First-principles data

Calculations on a (100) slab of Ta6Nb in C2/m (10.3 Å film) with HSE06 hybrid DFT yield a calculated band gap of 0.00 eV.

With SG4, we obtain for the (110) surface of TaO2 in I41/a (10.2 Å film) a calculated band gap of 0.00 eV. Experiment gives TaO2 (P42/mnm) a band gap of 0.3 eV (film, spectroscopic ellipsometry).

Calculations on the (110) surface of Ti2FePt in P4/mmm (10.1 Å film) with HSE06 hybrid DFT yield a calculated band gap of 0.00 eV.

With HSE12, we obtain for a sheet of Ti3VTe8 in R-3m (2 layers) a calculated band gap of 0.00 eV.

With WC, we obtain for BiGa2AlN4 in Ama2 a calculated band gap of 0.20 eV.

With OFR2, we obtain for AlIn3PAsSb2 in Amm2 (remark: doubtful: the gap is so narrow that the bands may be crossed or inverted) a calculated band gap of 0.08 eV.

With HSE06 hybrid DFT, we obtain for RhNi3Al4 in P4/mmm a calculated band gap of 0.00 eV.

With HISS, we obtain for a slab model of the (100) surface of HfGe2BiO8 (about 10 Å thick, with Se for the outermost O) a calculated band gap of 0.00 eV.

Calculations on Zr2PdPt3Si4 in C222 with DFT (PBEsol) yield a calculated band gap of 0.00 eV.

Calculations on a (110) slab of Fe4CoPt2Ni in P4mm (9.4 Å film) with HSE06 hybrid DFT yield a calculated band gap of 0.00 eV.

Calculations on AlIn4As2Sb3 in Cm with GW (G0W0 from HSE06) yield a calculated band gap of 0.65 eV.

Calculations on a (111) slab of IrRh3 in Pm-3m (8.8 Å film) with r2SCAN meta-GGA yield a calculated band gap of 0.00 eV.

Calculations on a (101) film of TaAu (about 12 Å thick ({111} on the underlying cubic axes)) with DFT (PBEsol) yield a calculated band gap of 0.00 eV.

With PBEsol+DMFT, we obtain for a (11-20) slab of Y2Ni2Te in P-6m2 (4.0 Å film) a calculated band gap of 0.00 eV.

With HSE06 hybrid DFT, we obtain for KHSe3 in P-1 a calculated band gap of 1.53 eV.

With HSE06 hybrid DFT, we obtain for Pd5Ge in C2/m a calculated band gap of 0.00 eV.